Simulation summary

r2SCAN meta-GGA predicts that stannite Cu2HgSe4Sn (-2% biaxial strain in the (001) plane) has a cell volume per atom of 24 Å^3/atom. In the lab, unstrained Cu2HgSe4Sn (I-42m) shows a volume of 24.25 Å³/atom (diffraction). PET-MAD-S 1.6 (machine-learned potential) gives ZrNiGa (P-62m) a cell volume per atom of 16 Å^3/atom. MACE-MPA-0 (machine-learned potential) gives AlB3NP3 (Pm, no. 6) a cell volume per atom of 12 Å^3/atom. SevenNet-0 (machine-learned potential) predicts that AgIn2Ni2Pd3 (R3m, no. 160) has a cell volume per atom of 16 Å^3/atom. r2SCAN meta-GGA gives B4N5Sb (I-4, no. 82) a cell volume per atom of 8 Å^3/atom. HSE06 hybrid DFT predicts that AgN4NaTa2 (P1, no. 1) has a cell volume per atom of 15 Å^3/atom. SevenNet-l3i5 (machine-learned potential) predicts that Cd2S3Sn (Immm, no. 71) has a cell volume per atom of 22 Å^3/atom. HSE06 hybrid DFT gives YRu2Hg3 (P6/mmm) (remark: doubtful) a cell volume per atom of 21 Å^3/atom.